DFT results

Compound  Space group  System  Method  Remark  Result  lab value
Cs2HfBrI5  I4mm  Te substituting for Br, 1 in 4  GGA-PBEsol  -  calculated widest gap near the Fermi level 1.524 eV; calculated gap between filled and empty levels 0.000 eV  -
intermetallic Au$_2$CuSn$_4$  C2/m  -  PET-OMAD-S (machine-learned potential)  -  volume 22 Å³/atom  -
PtAgO2  C2/m  (010) surface, 7.7 Å film  r2SCAN+rVV10  -  work function 5.3 eV  -
AsP  C2/m  isolated sheet, thickness of 2 layers  HSE06+D3(BJ)  -  calculated band gap 1.6 eV  bulk P0.5As0.5 (alloy, Cmce): band gap 0.26 eV (absorption edge from polarised infrared reflection)
scandium nickel gallium germanide Sc$_3$NiGa$_3$Ge$_2$  P-62m  (10-10) surface plane, 11.4 Å slab  SevenNet-0 (machine-learned potential)  -  surface energy 1.0 J/m2  -
(0001)-oriented CmCl$_3$ surface  P6$_3$/m  8.2 Å slab  HSE  -  largest spin moment on one atom 6.779 μB  -
intermetallic TiV$_8$Mo$_3$  P3m1  W on the Mo site (next to 3 Mo, 1 Ti and 12 V), 1 out of 9  HSE  -  density of states within about 0.4 eV of the Fermi level 0.442 states/eV per atom  -
cesium strontium manganese bromide Cs$_2$SrMnBr$_6$  P-3m1  neutral Br self-interstitial, periodic cell with 30 atoms  GGA-PBEsol  -  net spin moment of the cell 14 μB; largest spin moment on one atom 4.363 μB  -
BiIn$_4$Ag$_2$SbTe$_4$  C222  -  r²SCAN  -  mean distance from Bi to its 4 nearest neighbours 2.884 Å  -
FrPbBi  Imm2  (100) surface, 10.3 Å film  HSE12  -  electron affinity 2.5 eV  -
12R-Mn$_3$CeBa$_4$O$_{12}$  -  P on the O site (6-fold site), 1 out of 36  DSH  not the ground state  calculated widest gap near the Fermi level 2.355 eV; calculated gap between filled and empty levels 2.355 eV; net spin moment of the cell 28 μB; largest spin moment on one atom 3.397 μB  -
(10-10)-oriented intermetallic Y$_2$MnGa$_3$ surface  P6$_3$/mmc  9.5 Å slab  r2SCAN+rVV10  -  magnetic moment 0.6 μB/atom  -
intermetallic Co$_2$FeAl  Fm-3m  Si on the Al site, 1 out of 8  HSE  -  net spin moment of the cell 41 μB; largest spin moment on one atom 3.189 μB  -
lanthanum titanium iron oxide LaTi$_2$FeO$_6$  R3  neutral Ti-on-La antisite, periodic cell with 40 atoms  BEEF-vdW  -  density of states within about 0.4 eV of the Fermi level 0.444 states/eV per atom; spin polarisation near the Fermi level -66.25 %; net spin moment of the cell 13 μB; largest spin moment on one atom 3.529 μB  -
PtCoNi2Si2  P4mm  -  GGA-PBEsol  -  density of states within about 0.4 eV of the Fermi level 0.661 states/eV per atom; shear modulus (Hill average) 69.95 GPa; Young's modulus (Hill average) 190.5 GPa; elastic constant C11 275.3 GPa; elastic constant C12 211.9 GPa; elastic constant C13 176.3 GPa  -
SrCaS2O8  P-3m1  Cl substituting for O (1-fold site), 1 in 24  GGA-PBEsol  -  net spin moment of the cell 1 μB; largest spin moment on one atom 0.278 μB  -
hafnium zirconium tin sulfide HfZrSnS$_6$  R3  isolated sheet, thickness of 2 layers  HSE06+D3  -  calculated band gap 1.6 eV  -
CdI2-type titanium(IV) telluride  -  Nb on the Ti site, 1 out of 9  DFT-LDA  -  density of states within about 0.4 eV of the Fermi level 0.567 states/eV per atom  -
SeS2  P1  -  LC-ωPBE  -  calculated widest gap near the Fermi level 7.419 eV; calculated gap between filled and empty levels 7.419 eV  -
Ba3Mg2  P4/mmm  (110) surface, 9.1 Å film  HSE  -  calculated band gap 0.0 eV  -
Ag4TaNb3O12  Im-3m  -  MS1  doubtful: it includes the strain energy of another functional's geometry  formation energy -1.9 eV/atom  -
A15 IrV$_3$  -  Li on the Ir site, 1 out of 8  PET-OMat-S (machine-learned potential)  -  substitution energy 3.6 eV  -
IrB (iridium monoboride)  -  (100) slab, thickness ≈ 8 Å, Co substituted for the outermost Ir  HSE03  -  magnetic moment 0.3 μB/atom  -
O3-MoLiO$_2$  -  -  HISS  -  density of states within about 0.4 eV of the Fermi level 0.198 states/eV per atom  -